Calculated properties

We ran HSEsol+SOC on In4NAs2Sb (space group I-4) (remark: doubtful: the gap is so narrow that the bands may be crossed or inverted) and found that its calculated energy band gap is 0.10 eV.

We ran r2SCAN on Ti2MoC (space group C2/m) and found that its calculated energy band gap is 0.00 eV.

We ran HSEsol on RbBeSb (space group P-6m2) (on the lattice of KBeSb) and found that its calculated energy band gap is 1.35 eV.

When LuInSe2 (space group R3m) is calculated with HSE06, the calculated energy band gap is 1.03 eV.

When Cr10MnCu (space group C2/m) is calculated with r²SCAN+rVV10 (remark: doubtful), the calculated energy band gap is 0.00 eV.

We ran HISS on Ba2CoAgC (space group P4/mmm) and found that its calculated energy band gap is 0.00 eV.

When LiTlCd2F4Cl2 (space group I4mm) (at 1 GPa) is calculated with RS-DDH+SOC, the calculated energy band gap is 4.88 eV.

When PtSSe (space group P2/m) is calculated with BEEF-vdW (remark: doubtful: it relaxed to a cell whose proportions differ from the given one's by over 8%), the calculated energy band gap is 0.76 eV.

We ran PBE0 on Al2BP3 (space group P3m1) (at 1.5 GPa) and found that its calculated energy band gap is 2.41 eV.

When GaAs is calculated with r²SCANh, the calculated energy band gap is 1.49 eV. As measured, it has a band gap of 1.42 eV (zincblende, 298 K).

We ran HSE06 on Li3PO4 (space group I-42m) and found that its calculated energy band gap is 7.97 eV. In the lab, Li3PO4 (Pnma) shows an optical gap of 8.16 eV (single crystal, 293 K, optical absorption edge at K = 100 cm-1).

We ran PBEsol+D3(BJ) on rock-salt NaBr (space group Fm-3m) (at 6 GPa) and found that its calculated energy band gap is 5.01 eV. In the lab, NaBr (NaCl structure, Fm-3m) at ambient pressure shows a band gap of 7.5 eV.

When K4ZnSb2 (space group R-3m) (+2% biaxial strain in the (10-10) plane) is calculated with rev-vdW-DF2+U, the calculated energy band gap is 0.74 eV.

We ran B1WC on AlSn3C3N (space group Pm) and found that its calculated energy band gap is 1.90 eV.

We ran r2SCAN on SrPtGe3 (space group I4mm) (on the lattice of SrNiGe3) and found that its calculated energy band gap is 0.00 eV. Experiment gives unstrained SrPtGe3 (BaNiSn3 type, I4mm) a band gap of 0 eV (a metal, no gap).

We ran rVV10 on Sn2PtS4Se2 (space group C2/m) (remark: doubtful: the gap is so narrow that the bands may be crossed or inverted) and found that its calculated energy band gap is 0.14 eV.